{"compound": "HgCu4", "space_group": "I4/m", "system": "+2% uniaxial strain along [110]", "method": "DFT-HSE06", "computed band gap Eg [eV]": 0.00}
{"compound": "LaScZn4", "space_group": "P6/mmm", "method": "DFT-HSE06", "remark": "without LO-TO splitting", "highest-frequency Γ mode without LO–TO splitting [cm-1]": 206}
{"compound": "SnPt2S4Se2", "space_group": "P3m1", "method": "optB88-vdW", "remark": "doubtful: it includes the strain energy of another functional's geometry", "heat of formation [eV/atom]": -0.43}
{"compound": "LiMgBO3", "space_group": "P-1", "method": "DFT (LDA)", "heat of formation [eV/atom]": -2.84}
{"compound": "RhCu2In", "space_group": "P4/mmm", "method": "PBEsol+SOC", "computed band gap Eg [eV]": 0.00}
{"compound": "rocksalt CdS", "system": "+2% biaxial strain in the (001) plane", "method": "SCAN+rVV10", "E_strained − E_unstrained [meV atom⁻¹]": 6.656, "average in-plane stress (tensile positive) [GPa]": 2.992}
{"compound": "Rb2ZrClI3Br2", "space_group": "Cm", "system": "+2% uniaxial strain along [001]", "method": "vdW-DF3-opt2", "computed smallest valence-to-conduction band gap at the same k-point [eV]": 1.855}
{"compound": "RuPtP", "space_group": "F-43m", "method": "DFT-PBEsol", "mean atomic volume [A^3/atom]": 14.2}
{"compound": "Ti2WAl", "space_group": "P4/mmm", "method": "DFT-PBEsol", "softest optical mode frequency at q = 0 (negative if unstable) [cm-1]": 188.6, "e-ph resistivity at 300 K (I ∥ ab) [micro-ohm cm]": 20.02, "c-axis electron-phonon resistivity at 300 K [micro-ohm cm]": 35.65, "electron-phonon mass enhancement parameter λ": 0.381, "electronic mean free path at T = 300 K [nm]": 5.666}
{"compound": "MgAgCl3", "space_group": "R-3", "system": "+3% biaxial strain in the (0001) plane", "method": "DFT-PBEsol", "remark": "without LO-TO splitting", "highest-frequency Γ mode without LO–TO splitting [cm-1]": 280}
{"compound": "Sc4Ag4Al3In", "space_group": "Imm2", "method": "HISS", "mean atomic volume [A^3/atom]": 19.5}
{"compound": "CaScSb", "space_group": "P4/nmm", "method": "DFT-PBEsol", "mean atomic volume [A^3/atom]": 26.3}
{"compound": "Rh2PtNiAl4", "space_group": "R-3m", "system": "+1.5% shear strain between [1-100] and [0001]", "method": "DFT-PBEsol", "remark": "without LO-TO splitting", "highest-frequency Γ mode without LO–TO splitting [cm-1]": 338}
{"compound": "La3LuO6", "space_group": "P3m1", "system": "+2.4% uniaxial strain along [0001]", "method": "DFT-r2SCAN", "remark": "without LO-TO splitting", "highest-frequency Γ mode without LO–TO splitting [cm-1]": 540}
{"compound": "Sc4Ag4AlGa3", "space_group": "Imm2", "method": "optPBE-vdW", "mean atomic volume [A^3/atom]": 18.9}
{"compound": "AgAlSiTe2Se2", "space_group": "C2", "method": "PET-OMAD-S (machine-learned potential)", "heat of formation [eV/atom]": -0.33}
{"compound": "CuBC4N4", "space_group": "P-43m", "method": "ωB97X", "remark": "doubtful: the cell isn't fully relaxed", "mean atomic volume [A^3/atom]": 16.4}
{"compound": "Rb2GeF6", "space_group": "Fm-3m", "system": "on the lattice of Cs2GeF6", "method": "DFT (LDA)", "me* [m_0]": 0.60}
{"compound": "wurtzite MgSe", "system": "+2% biaxial strain in the (0001) plane, other dimensions held", "method": "PET-MAD-S 1.6 (machine-learned potential)", "E_strained − E_unstrained [meV atom⁻¹]": 7.148, "average in-plane stress (tensile positive) [GPa]": 2.077}
{"compound": "Ag2InSn", "space_group": "Amm2", "method": "DFT-PBEsol", "Hill-averaged Poisson ratio": 0.381, "longitudinal sound velocity vl (polycrystalline) [km/s]": 3.319, "polycrystalline transverse sound velocity [km/s]": 1.455, "Debye characteristic temperature from elastic data [K]": 177.6}
{"compound": "VSn3", "space_group": "I4/mmm", "method": "DFT-PBEsol", "magnetic moment per atom [μB per atom]": 0.71}
{"compound": "La4PAsSb2", "space_group": "P2/m", "method": "TM", "DOS near EF (about ±0.2 eV) [states/eV per atom]": 0.124}
{"compound": "RbKPdC2", "space_group": "P3m1", "method": "PET-OMAD-S (machine-learned potential)", "mean atomic volume [A^3/atom]": 24.7}
{"compound": "InGaAl2Sb2As2", "space_group": "Cm", "system": "+3.6% uniaxial strain along [010], other dimensions held", "method": "DFT-PBEsol", "softest optical mode frequency at q = 0 (negative if unstable) [cm-1]": 39.46}
{"compound": "GeS2", "space_group": "I-42d", "system": "at 2 GPa", "method": "PET-OMat-S (machine-learned potential)", "isotropic average of the lattice thermal conductivity tensor at 300 K [W m-1 K-1]": 4.750, "lattice contribution to the thermal conductivity normal to the c axis at 300 K [W m-1 K-1]": 3.784, "lattice thermal conductivity κL along c at 300 K [W m-1 K-1]": 6.683, "κl,avg (300 K, no isotope scattering) [W m-1 K-1]": 4.880}
{"compound": "W2N", "space_group": "P63/mmc", "system": "-0.8% biaxial strain in the (0001) plane", "method": "DFT-r2SCAN", "DOS near EF (about ±0.2 eV) [states/eV per atom]": 0.537, "E_strained − E_unstrained [meV atom⁻¹]": 3.675, "average in-plane stress (tensile positive) [GPa]": -6.274}
{"compound": "NbVMo2", "space_group": "F-43m", "method": "PET-OMAD-S (machine-learned potential)", "Hill shear modulus [GPa]": 58.53, "Hill Young's modulus EH [GPa]": 160.6, "elastic stiffness coefficient c11 [GPa]": 330.7, "elastic stiffness coefficient c12 [GPa]": 147.2, "elastic stiffness coefficient c44 [GPa]": 42.97, "Hill-averaged Poisson ratio": 0.372}
{"compound": "LaAu2AgZn2", "space_group": "P-3m1", "method": "DFT-r2SCAN", "bulk resistivity at room temperature [micro-ohm cm]": 27.2}
{"compound": "KNO2", "space_group": "C2", "method": "GAM", "remark": "doubtful", "me* [m_0]": 4.10}
{"compound": "MgNi2In", "space_group": "P63/mmc", "method": "SevenNet-0 (machine-learned potential)", "softest optical mode frequency at q = 0 (negative if unstable) [cm-1]": 76.99}
{"compound": "Rb2LiIrO6", "space_group": "Fm-3m", "method": "DFT-PBEsol", "heat of formation [eV/atom]": -1.09}
{"compound": "CsO", "space_group": "Cmce", "system": "+2.25% uniaxial strain along [010], other dimensions held", "method": "GAM", "remark": "without LO-TO splitting", "highest-frequency Γ mode without LO–TO splitting [cm-1]": 749, "expt.": "unstrained CsO (Immm): highest zone-centre phonon 742.5 cm⁻¹ (powder, Raman)"}